Computed values

When CeTe3 (Cmcm) is measured, b = 26.02 Å (single crystal, X-ray diffraction, on the paper's own axes). Calculations on CeTe3 (Cmcm) with revPBE+D3 yield a lattice constant a of 4.342 Å, a lattice constant b of 24.597 Å and a lattice constant c of 4.350 Å.
Experimentally, LiBr (Fm-3m) has a shear modulus of 15.06 GPa (rock salt, 295 K, Hill average of single-crystal elastic constants, ultrasonic pulse), a Young's modulus of 37.67 GPa (NaCl structure, polycrystal, 298 K, Voigt-Reuss-Hill average of single-crystal constants, from single-crystal elastic constants), a Poisson's ratio of 0.255 (NaCl structure, polycrystal, 298 K, Voigt-Reuss-Hill average of single-crystal constants, from single-crystal elastic constants), a C11 of 39.4 GPa (rocksalt) and a C12 of 18.8 GPa (single crystal, 298 K). Calculations on rock-salt LiBr (Fm-3m) with r²SCANh yield an isotropic shear modulus of 18.4 GPa, an isotropic Young's modulus of 45.2 GPa, an isotropic Poisson's ratio of 0.227, an elastic constant C11 of 47.4 GPa, an elastic constant C12 of 17.7 GPa and an elastic constant C13 of 17.7 GPa.
In experiments on AlNi (Pm-3m), the C44 is 116.8 GPa (single crystal). With HSE06+D3, we obtain for B2 AlNi an elastic constant C33 of 264 GPa, an elastic constant C44 of 140 GPa and an elastic constant C66 of 140 GPa.
Experiment gives NaNO2 (Imm2) a formation enthalpy of -358.7 kJ/mol, or -0.9294 eV/atom (298 K). With revPBE+D3, we obtain for ferroelectric NaNO2 an energy of formation of -0.9 eV per atom.
In the lab, SnO2 (P42/mnm) shows a refractive index of 2 (at 589 nm) and a size of the birefringence of 0.097 (cassiterite (rutile), at 589 nm). With r²SCAN with independent particles and G0W0's gap, at long wavelengths, we obtain for rutile SnO2 (P42/mnm) (on the r2SCAN structure) a refractive index of 1.91 and a birefringence of 0.0772.
With revPBE, we obtain for layered CoLiO2 (R-3m) a highest phonon at Γ with LO-TO splitting of 600 cm⁻¹.
Calculations on Zr2Ag (I4/mmm) with PET-MAD (a learned potential that was trained on r²SCAN), at its own relaxed structure and not DFT's yield an energy of formation of -0.1 eV per atom.
In the lab, SnMnNi2 (Fm-3m) shows a formation enthalpy of -118.8 kJ/mol (298 K, direct reaction calorimetry). With PET-OMat (a learned potential that was trained on PBE), at its own relaxed structure and not DFT's, we obtain for full-Heusler SnMnNi2 an energy of formation of -0.2 eV per atom.
Measurements on Bi4Pd3Ce3 (I-43d) find a = 10.058 Å (cubic Y3Sb4Au3 type, XRD). Calculations on Bi4Pd3Ce3 (I-43d) with MS2 yield a lattice constant a of 9.895 Å.
Experimentally, EuSe (Fm-3m) has an electronic permittivity of 5.3 (cubic). Calculations on rock-salt EuSe with HSE06+D3 yield an electronic permittivity of 6.77.
When RhCeAs (Pnma) is measured, a = 7.535, b = 4.308, c = 7.365 Å (diffraction, on the paper's own axes). Calculations on RhCeAs (Pnma) with OFR2 yield a lattice constant a of 7.548 Å, a lattice constant b of 4.384 Å and a lattice constant c of 7.147 Å.
Calculations on NaAsS2 (P2_1/c) with PBE yield an energy of formation of -0.6 eV per atom.
With mTASK, we obtain for In2La2BaS7 (Pbam) (r2SCAN-optimized structure) a computed band gap of 2.8 eV.
With HISS, we obtain for GaMo4S8 (F-43m) (on the r2SCAN structure) a computed band gap of 1.2 eV.
Experiment gives Cs2TeBr6 (Fm-3m) a volume of 35.85 Å³/atom (diffraction). With HSE06+D3, we obtain for vacancy-ordered double perovskite Cs2TeBr6 a volume of 35 Å³ per atom.
With vdW-DF-cx, we obtain for Na2CdSnS4 (C2) (remark: it relaxed far from the starting structure) an energy of formation of -0.8 eV per atom.